Simulation summary

[DFT-PBE] hafnium titanate (HfTiO₄) (space group I4₁md): calculated energy gap = 2.33 eV; vs measured: HfTiO4 (orthorhombic, Pbcn): optical gap 3.42 eV (film, annealed, indirect allowed transition, XPS Hf:Ti 0.38:0.62, optical absorption)
[DFT-PBEsol] wurtzite magnesium telluride, arsenic-on-tellurium substitution, substituted fraction x = 1/18 (remark: doubtful): net spin magnetization integrated over the cell = 0.255 μB, maximum site-projected spin moment = 0.054 μB
[DFT-PBEsol] delta-titanium(II) hydride(110) (space group Fm-3m), slab thickness = 10.9 Å: work function φ = 3.24 eV
[PBE+D3(BJ)] rhombohedral diantimony triselenide, 2D sheet, 1-layer slab: cleavage energy = 0.42 J m⁻²
[DFT-PBEsol] dimagnesium silicate (Mg₂SiO₄) (space group Fd-3m): enthalpy of formation = -2.88 eV per atom; vs measured: formation enthalpy -2130 kJ/mol (298.15 K)
[PET-OMat-S+D3(BJ) (machine-learned potential)] BiSb3Se2Te4 (space group R3m): enthalpy of formation = -0.19 eV per atom
[HSE06@PBE] GeSiO₄(010) (space group Cmmm), slab thickness = 9.2 Å: IP = 8.87 eV
[GFN1-xTB (tight binding)] Ti₃CN₂ (space group P2₁/m): bulk modulus B0 = 244 GPa
[PBE+D3(BJ)] Al₈Se₇S (space group Cm), silicon-on-aluminum substitution (site 8 of 8), substituted fraction x = 1/16 (remark: doubtful: the moment doesn't fit the electron count, so bands are partly filled on this k-mesh): net spin magnetization integrated over the cell = 0.819 μB, maximum site-projected spin moment = 0.047 μB
[DFT-PBEsol] Au₃In (space group Pmmn): a = 4.711 angstrom, b-axis length = 5.927 angstrom, c-axis lattice parameter = 5.127 angstrom, density = 16.37 g cm⁻³, average nearest-neighbor distance ⟨dNN⟩ = 2.899 angstrom, shortest interatomic distance d_min = 2.895 angstrom; vs measured: a = 4.746, b = 5.864, c = 5.168 Å (diffraction, on the paper's own axes)
[DFT (LDA)] Al₃PSb₂ (space group I-4m2), selenium-on-phosphorus substitution, substituted fraction x = 1/5 (remark: doubtful: it includes the strain energy of another functional's geometry): substitution energy = 0.33 eV
[PW91] ZrTiSi₂(100) (space group Pmn2₁), slab thickness = 7.4 Å: calculated energy gap = 0.00 eV
[MACE-MPA-0 (machine-learned potential)] RhNiAl₂ (space group P4/mmm), neutral nickel on the aluminum site, 32-atom supercell, referenced to the pure elements: defect formation energy = 1.29 eV
[PET-OMAD-S (machine-learned potential)] AuZn (space group P6₃/mmc), neutral gold vacancy defect, gold-rich, 32 atoms/cell: defect formation energy = 1.27 eV
[DFT (LDA)] WSeTe (space group R3m), sheet, 3 layers (remark: doubtful): IP = 5.56 eV
[DFT-r2SCAN] HgSbAsO6 (space group P312): calculated energy gap = 1.14 eV
[DFT-r2SCAN] Pb2SeTe (space group P4mm), neutral Se vacancy, 32-atom cell, from the pure elements: defect formation energy = 2.53 eV
[PET-OMat-S (machine-learned potential)] LaCu₂Ge₂ (space group I4/mmm), neutral lanthanum vacancy defect, 25-atom supercell, referenced to the pure elements: defect formation energy = 4.15 eV
[PBE+D3(BJ)] InGaSe₂ (space group P6₃mc), germanium-on-gallium substitution, -1.5% (0001) epitaxial strain, dopant fraction 1/8 (remark: doubtful: the moment doesn't fit the electron count, so bands are partly filled on this k-mesh): calculated HOMO-LUMO energy gap ΔEHL = 0.000 eV
[PET-OMat-S (machine-learned potential)] Pt₂Ni₃Cu (space group P2/m): bulk modulus B0 = 199 GPa
[DFT-PBEsol] BaTaSbO6 (space group P312): CBM effective mass = 0.56 m₀
[DFT-PBE] MgCoF₄ (space group Cmmm): calculated energy gap = 0.77 eV
[vdW-DF-C09] calcite-type iron(III) borate (remark: not the ground state): density of states within about 0.4 eV of the Fermi energy = 0.611 states/eV per atom, DOS spin polarization near EF = -45.74 %, maximum site-projected spin moment = 3.812 μB; vs measured: ordered moment 4.7 μB (for Fe, 77 K)
[MACE-MPA-0 (machine-learned potential)] RbAuO(110) (space group I4/mmm), slab thickness = 14.0 Å: surface energy σ = 0.19 J m⁻²
[DFT-PBEsol] Al2SbAs (space group P-4m2): density = 4.002 g cm⁻³, average nearest-neighbor distance ⟨dNN⟩ = 2.534 angstrom, avg. distance from Sb to its 4 NNs = 2.633 angstrom, avg. distance from As to its 4 NNs = 2.501 angstrom
[DFT (LDA)] Ta3Nb2C5 (space group C2/m), Hf substituting for Ta (site 2 of 2), 11.1% Hf: density of states within about 0.4 eV of the Fermi energy = 0.335 states/eV per atom
[GW (G₀W₀@PBE)] Li7AgAuN3 (space group R3m): calculated energy gap = 0.68 eV
[DFT-r2SCAN] Mg2BeCd2Te5 (space group Cm), As substituting for Te (site 3 of 5), 1 in 15: substitution energy = 1.81 eV
[DFT-PBEsol] NiPt(11-20) (space group R-3m), slab thickness = 5.4 Å: work function φ = 5.11 eV
[DFT (LDA)] CSi₅ (space group C2/m): density = 2.638 g cm⁻³, average nearest-neighbor distance ⟨dNN⟩ = 2.066 angstrom, a = 13.32 angstrom, b-axis length = 3.504 angstrom, c-axis lattice parameter = 8.578 angstrom, lattice angle β of the conventional cell = 106.5 degrees
[PW91] silicon(IV) oxide (SiO₂) (space group I4₁/amd) (remark: doubtful): directionally averaged hole effective mass (harmonic mean) = 2.422 m₀
[DFT (LDA)] Ag₃In₄Sb (space group Pm) (remark: doubtful: it includes the strain energy of another functional's geometry): enthalpy of formation = 0.04 eV per atom